First-principles data

Task: estimate the HSE06 result for Co₃Cu₂Al₈ in Cmmm, no. 65.
Answer: theoretical band gap 0.0 eV

Q: What does HSE06 give for Y₃AsS₂ in P-3m1, no. 164?
A: The theoretical band gap is 0.0 eV.

Q: What does PBEsol give for MnAl₃ in Fmmm, no. 69?
A: The density of states within about 0.4 eV of the Fermi level is 0.425 states/eV per atom, the spin polarisation near the Fermi level is -5.60 %, the shear modulus (Hill average) is 81.75 GPa, the Young's modulus (Hill average) is 201.9 GPa, the largest spin moment on one atom is 1.836 μB and the Poisson's ratio (Hill average) is 0.235.

Task: estimate the r²SCAN+D3(BJ) result for HfTiTe3Se in P1.
Answer: density of states within about 0.4 eV of the Fermi level 0.330 states/eV per atom

Q: What does PET-MAD-S 1.6 (machine-learned potential) give for a neutral nitrogen interstitial in Hf₂Zr₃C₂N₃ in Cm, no. 8 (30-atom supercell, elemental reference states)?
A: The defect formation energy is 1.6 eV.

Experimentally, undoped SrTiO3 (Pm-3m) has a band gap of 3.2 eV (powder, photoelectrochemical photocurrent spectrum).
Q: What does GW (G0W0@r²SCAN) give for nickel at the titanium position in tausonite (STO) (Ni doping level: 7.14%)?
A: The theoretical widest gap near the Fermi level is 2.741 eV and the theoretical gap between filled and empty levels is 2.741 eV.

Measurements on undoped Mg2PN3 (Cmc21) find a band gap of 5.0 eV (powder, diffuse reflectance).
Task: estimate the r²SCAN+D3(BJ)-ATM result for selenium at the nitrogen position (next to 2 P) in wurtzite-derived Mg₂PN₃ (site fraction 1/18).
Answer: theoretical widest gap near the Fermi level 2.607 eV and theoretical gap between filled and empty levels 0.628 eV

Q: What does r2SCAN give for Ru₂Sn₃Pb in Fmm2, no. 42?
A: The mean distance from Pb to its 15 nearest neighbours is 3.262 Å.

Q: What does HSE03+SOC give for Pt₂Si₃ in P6₃/mmc, no. 194?
A: The density of states within about 0.4 eV of the Fermi level is 0.232 states/eV per atom.

Q: What does CHGNet 0.3.0 (machine-learned potential) give for MnNi₂Zn (110) in Fm-3m, no. 225 (6.0 Å thin film)?
A: The surface energy is 1.1 J/m2.

Task: estimate the HSE06 result for Ag₄Al₅ (100) in I4/mmm, no. 139 (12.8 Å thin film).
Answer: work function 4.2 eV

Task: estimate the r2SCAN result for a neutral silicon interstitial in Y₈Si₃PTe₄ in R-3m, no. 166 (32 atoms per supercell).
Answer: density of states within about 0.4 eV of the Fermi level 0.258 states/eV per atom